DFT results

monoclinic As2Nb (space group #12), initial space group C2/m | PBEsol | theoretical energy band gap: 0.00 eV [observed: band gap = 0 eV (a metal, no gap)]
trigonal Mg3Sb2 | r2SCAN | theoretical energy band gap: 0.56 eV [observed: band gap = 0.82 eV (α, 298 K)]
ScN (space group P63/mmc), +0.75% biaxial strain in the (0001) plane | PBE | theoretical energy band gap: 0.44 eV [observed: unstrained ScN (rock salt, Fm-3m): band gap = 1.2 eV (ARPES)]
tetragonal Br3Mg2PSn (space group #123) | PBEsol | theoretical energy band gap: 0.00 eV